{"compound": "Li4NiTiO6", "space_group": "C2", "method": "r2SCAN+U", "formation energy [eV/atom]": -2.23}
{"compound": "rutile niobium dioxide", "method": "r2SCAN meta-GGA", "mean Bader basin volume (Nb) [Å³]": 10.1}
{"compound": "Sr2PdIrO6", "space_group": "C2/m", "method": "r2SCAN meta-GGA", "electrons per atom (filled shells, Pd 4d)": 8.5, "band centre from the valence band top (filled shells, Pd 4d) [eV]": -2.34, "electrons per atom (filled shells, Ir 5d)": 6.1, "band centre from the valence band top (filled shells, Ir 5d) [eV]": -5.05, "electrons per atom (filled shells, O 2p)": 5.0, "band centre from the valence band top (filled shells, O 2p) [eV]": -3.25}
{"compound": "BaAg6P2", "space_group": "P4/mmm", "method": "r2SCAN meta-GGA", "bulk modulus [GPa]": 60}
{"compound": "La4Ni2Cu5", "space_group": "P2/m", "method": "r2SCAN meta-GGA", "electrons per atom (filled shells, Cu 3d)": 9.7, "band centre from the Fermi level (filled shells, Cu 3d) [eV]": -3.25}
{"compound": "C26H30N4S4", "space_group": "P-1", "method": "r2SCAN+rVV10", "mean electron effective mass [m_e]": 4.30}
{"compound": "LaPd2In3", "space_group": "P6/mmm", "method": "r2SCAN meta-GGA", "volume [Å³/atom]": 22.1}
{"compound": "TaCoNi2", "space_group": "I4/mmm", "method": "r2SCAN meta-GGA", "states at Fermi level with spin-orbit coupling [per eV per atom]": 0.40, "cohesive energy with spin-orbit coupling [eV/atom]": 5.55}
{"compound": "Hf2InB2", "space_group": "Cmmm", "method": "r2SCAN meta-GGA", "nearest neighbours (B–B) [Å]": 1.72, "nearest neighbours (Hf–B) [Å]": 2.41, "nearest neighbours (In–In) [Å]": 3.11}
{"compound": "pure-silica chabazite (SiO2)", "space_group": "R-3m", "method": "r2SCAN meta-GGA", "volume [Å³/atom]": 22.0, "experiment": "SiO2 (P3221): volume 12.55 Å³/atom (diffraction)"}
{"compound": "GdSiI", "space_group": "P-3m1", "method": "r2SCAN+rVV10", "field gradient Vzz (I) [×10²¹ V/m²]": 5.05, "field gradient's asymmetry (I)": 0.00, "quadrupole coupling size (I) [MHz]": 83.9, "highest NQR line (I) [MHz]": 25.2}
{"compound": "Sc4NBrCl4", "space_group": "C2/m", "method": "r2SCAN meta-GGA", "states at the Fermi level [per eV per atom]": 0.067}
{"compound": "KAgZnBr4", "space_group": "P21/m", "method": "r2SCAN+rVV10", "electrons per atom (filled shells, K 3p)": 6.0, "band centre from the valence band top (filled shells, K 3p) [eV]": -12.74, "electrons per atom (filled shells, Ag 4d)": 9.9, "band centre from the valence band top (filled shells, Ag 4d) [eV]": -1.88, "electrons per atom (filled shells, Zn 3d)": 10, "band centre from the valence band top (filled shells, Zn 3d) [eV]": -5.97}
{"compound": "Sc2Zr4In3N3", "space_group": "C2/c", "method": "r2SCAN meta-GGA", "volume [Å³/atom]": 17.4}
{"compound": "spinel mercury chromium sulfide", "method": "r2SCAN meta-GGA", "electron density of states mass [m_e]": 0.076, "effective density of conduction states at 300 K [per cm³]": 5.2e+17, "distance to the next conduction band of its spin [eV]": 1.21, "distance to the conduction bottom of the other spin [eV]": 0.95, "hole mass [m_e]": 3.6, "hole density of states mass [m_e]": 8.6}
{"compound": "Ba2CdTeO6", "space_group": "R-3", "method": "r2SCAN meta-GGA", "field gradient Vzz (Te) [×10²¹ V/m²]": 0.076, "field gradient's asymmetry (Te)": 0.00, "field gradient Vzz (O) [×10²¹ V/m²]": 12.2, "field gradient's asymmetry (O)": 0.00, "quadrupole coupling size (O) [MHz]": 7.54, "highest NQR line (O) [MHz]": 2.26}
{"compound": "Sr2LaGa11O20", "space_group": "Cm", "method": "r2SCAN meta-GGA", "energy above hull [meV/atom]": 8, "cohesive energy [eV/atom]": 5.18, "density [g/cm³]": 5.39}
{"compound": "Np(P2S6)2", "space_group": "I41/a", "method": "r2SCAN meta-GGA", "sizes of spin moments (with spin-orbit coupling, Np) [μB]": 2.82, "net spin moment (with spin-orbit coupling) [μB per formula unit]": 2.85}
{"compound": "K3Cu2PuCl9", "space_group": "C2/m", "method": "r2SCAN+U+rVV10", "electrons per atom (filled shells, K 3p)": 6.0, "band centre from the Fermi level (filled shells, K 3p) [eV]": -13.54, "electrons per atom (filled shells, Cu 3d)": 9.7, "band centre from the Fermi level (filled shells, Cu 3d) [eV]": -2.38, "electrons per atom (filled shells, Pu 6d)": 2.1, "electrons per atom (filled shells, Pu 5f)": 5.1}
{"compound": "CaAsO2Br", "space_group": "P21/m", "method": "r2SCAN meta-GGA", "hole mass (at 5° from [101]) [m_e]": 0.97, "hole mass (along b) [m_e]": 1.4, "hole mass (at 2° from [10−1]) [m_e]": 1.8}
{"compound": "Rb3Sm2AcTe6", "space_group": "C2/m", "method": "HSE06 hybrid DFT", "remark": "4f levels left out", "theoretical band gap [eV]": 2.13}
{"compound": "CsAu(SO4)2", "space_group": "P21/c", "method": "r2SCAN meta-GGA", "field gradient Vzz (Cs) [×10²¹ V/m²]": 5.08, "field gradient's asymmetry (Cs)": 0.84, "quadrupole coupling size (Cs) [MHz]": 0.422, "highest NQR line (Cs) [MHz]": 0.083}
{"compound": "Ir4Au2B3", "space_group": "Amm2", "method": "r2SCAN meta-GGA", "nearest neighbours (Ir–B) [Å]": 2.11, "nearest neighbours (Au–Au) [Å]": 2.81}
{"compound": "Cu12ZnGa3", "space_group": "P4/mmm", "method": "r2SCAN meta-GGA", "formation energy [eV/atom]": -0.09}
{"compound": "Na3Li2AtO6", "space_group": "C2/m", "method": "r2SCAN meta-GGA", "volume [Å³/atom]": 11.2}
{"compound": "LaMg3Bi3", "space_group": "P63/m", "method": "r2SCAN+rVV10", "volume [Å³/atom]": 37.4}
{"compound": "EuGe2I6", "space_group": "C2/m", "method": "r2SCAN+rVV10 shifted to the HSE06 gap", "refractive index at 589 nm (at 35° from c)": 2.32, "refractive index at 589 nm (at 47° from a)": 2.42, "refractive index at 589 nm (along b)": 2.47}
{"compound": "Ba3Al2Sn3", "space_group": "Cmcm", "method": "r2SCAN meta-GGA", "absorption of a small sphere in water (400 to 700 nm) [μm²/μm³]": 11, "absorption of a small sphere in water (700 to 1350 nm) [μm²/μm³]": 4.3}
{"compound": "AgCuZnSiTe4", "space_group": "I-4", "method": "r2SCAN+rVV10", "elastic constant (C11) [GPa]": 73.2, "elastic constant (C12) [GPa]": 45.2, "elastic constant (C13) [GPa]": 46.1, "elastic constant (C33) [GPa]": 73.1, "elastic constant (C44) [GPa]": 29.1, "elastic constant (C66) [GPa]": 28.2}
{"compound": "lithium iron(III) phosphate (Li3Fe2(PO4)3)", "space_group": "P21/c", "method": "r2SCAN+U", "volume [Å³/atom]": 11.1, "experiment": "Li3Fe2(PO4)3 (R-3): volume 11.21 Å³/atom (diffraction)"}
{"compound": "Ti3NbMn8", "space_group": "P3m1", "method": "r2SCAN meta-GGA", "formation energy [eV/atom]": -0.11}
{"compound": "Sr2Fe(BO3)2", "space_group": "C2/m", "method": "r2SCAN+U shifted to the HSE06 gap", "onset of direct absorption at 1 per μm [eV]": 5.17, "theoretical onset above band gap [eV]": 1.48, "onset of direct absorption at 10 per μm [eV]": 6.02, "direct absorption at 589 nm [per μm]": 0.00, "efficiency of an ideal solar cell 0.5 μm thick by direct absorption [%]": 0.0}